Simulation summary

r2SCAN predicts that the (110) surface plane of Sc2AlSi (Amm2, No. 38) has a surface energy per unit area of 1.37 J m-2. r2SCAN+rVV10 gives CsTmHgS3 (Cmcm, No. 63) a largest principal value of the r2SCAN BTE lattice thermal conductivity tensor at 300 K of 2.02 W/(m K). r2SCAN predicts that the (10-14) surface of NaInSe2 (R-3m) has an ionization potential (IP) of 5.42 eV. r2SCAN+U predicts that cupromolybdite (Cu3Mo2O9) has an average volume per atom of 13.9 Å³ per atom. Measurements on it find a volume of 13.74 Å³/atom (diffraction). r2SCAN gives the (010) surface plane of HfNb2Mo (Immm, No. 71) a surface energy per unit area of 2.27 J m-2. r2SCAN+rVV10 predicts that chalcopyrite copper indium telluride has a largest principal value of the r2SCAN BTE lattice thermal conductivity tensor at 300 K of 8.18 W/(m K). DD-RSH-CAM with spin-orbit coupling predicts that HfSnO4 (P2/c, No. 13) has a calculated E_g of 6.48 eV. r2SCAN predicts that Sr2Rh12Sn7 (P-6, No. 174) has a density of 9.55 g cm⁻³, a signed distance to the hull of all other phases (positive above) of 36 meV atom⁻¹, a cohesive energy (E_coh) of 4.83 eV/atom and a Fermi-level density of states of 0.61 per eV per atom. r2SCAN gives Zn5SeS4 (I-4, No. 82) a density of 4.40 g cm⁻³, a signed distance to the hull of all other phases (positive above) of 4 meV atom⁻¹ and a cohesive energy (E_coh) of 3.12 eV/atom. r2SCAN predicts that UCo2Ga (P6_3/mmc, No. 194) has a G of 52 GPa and a Young's modulus of 134 GPa. r2SCAN predicts that Ba2LaSbO6 (R-3) has an average volume per atom of 16.2 Å³ per atom. r2SCAN gives the (001) surface plane of Y2HgO4 (C2/m, No. 12) a surface energy per unit area of 0.64 J m-2. r2SCAN gives Zr6ON2 (Pnnm, No. 58) a heat of formation of -1.55 eV/atom. G0W0 from r2SCAN, before the exciton predicts that Zn2PN3 (Cmc21) has a calculated E_g (G0W0, no excitonic correction) of 4.42 eV. r2SCAN gives Ag2BeGeO4 (I-4, No. 82) a r²SCAN fraction of the positive part of CTE(300 K) compensated by modes with γ_i < 0 of 0.00 %, a mean linear thermal expansion coefficient at 300 K within the full quasi-harmonic approximation (r2SCAN) of 8.8 10⁻⁶/K and a thermoelastic relaxation strength at 300 K (r2SCAN) of 9.12 parts per thousand. Boltzmann equation in r2SCAN gives MgHg4Te5 (I-4m2, No. 119) (remark: without scattering by electrons) a maximum-to-minimum directional phonon thermal conductivity ratio at 300 K from the r²SCAN functional of 1.24, a lattice thermal conductivity along the least conductive direction at 300 K (r2SCAN) of 0.62 W/(m K) and a directionally averaged lattice thermal conductivity κ_L at 300 K from the r2SCAN phonon BTE of 0.72 W/(m K). r2SCAN predicts that Fe4GaAl3 (I4/mmm, No. 139) has an average volume per atom of 12.8 Å³ per atom. derived from AMSET without the carriers' screening of phonons (r2SCAN's bands fitted to HSE06's, with spin-orbit coupling), and from the phonons' Boltzmann equation (r2SCAN) gives Sc3InS6 (R3) a p-type zT_max at 900 K with κ_lat extrapolated from 300 K of 0.413. r2SCAN+rVV10 gives MgZnS2 (P-4m2, No. 115) (remark: without LO-TO splitting) an ω_max(Γ) of 356 cm-1. Boltzmann equation in r2SCAN predicts that In4Sb3P (Pmm2, No. 25) (remark: without scattering by electrons) has a κ_L anisotropy (max/min) at 300 K from the r²SCAN phonon BTE of 1.18, a lowest directional κ_L at 300 K (r2SCAN, phonon BTE) of 9.52 W/(m K) and a directionally averaged lattice thermal conductivity κ_L at 300 K from the r2SCAN phonon BTE of 10.41 W/(m K). r2SCAN gives Ga2SiO5 (P-1, No. 2) a G of 98 GPa and a Young's modulus of 246 GPa. linear response in r2SCAN gives WCoB (Pnma, No. 62) a r2SCAN electron-phonon coupling strength of 0.12. r2SCAN predicts that the (210) surface plane of CsAu3Ga2 (Pnma, No. 62) has a surface energy per unit area of 0.51 J m-2. PBEsol, with HSE06's band energies predicts that β-magnesium silicide has a valley factor (electrons) of 3.1. phonons at Γ and the response to a field (r2SCAN+rVV10) gives CdZnSeS (R3m, No. 160) a total (electronic + ionic) dielectric constant passed to AMSET of 9.7 and a ħω_po of 33 meV. r2SCAN gives Zr4N3 (R-3m, No. 166) an average volume per atom of 13.9 Å³ per atom. HSE06+D3 gives wurtzite indium(III) arsenide an average volume per atom of 27.3 Å³ per atom. In the lab, InAs (F-43m) shows a volume of 27.79 Å³/atom (diffraction). r2SCAN gives MgSn2O5 (Cmcm, No. 63) a largest principal value of the r2SCAN BTE lattice thermal conductivity tensor at 300 K of 11.69 W/(m K). r2SCAN, for the best-conducting or the mean polarisation gives praseodymium monosilicide (Pnma, No. 62) (remark: above a zero of ε1 at 0.90 eV that is too damped to count) a ħω_p of the lowest plasmon (most conductive polarisation or polarisation average) of 13.78 eV. TASK gives Li2BeGeSe4 (I-4, No. 82) a calculated TASK band gap indirectness (E_dir − E_g) of 0.47 eV. r2SCAN predicts that YSb5O14 (Pnma, No. 62) has a heat of formation of -1.54 eV/atom. r2SCAN predicts that the (110) surface of Ta2AsO6F (Imma) (remark: perhaps lowered by a distortion) has a surface energy per unit area of 0.40 J m-2.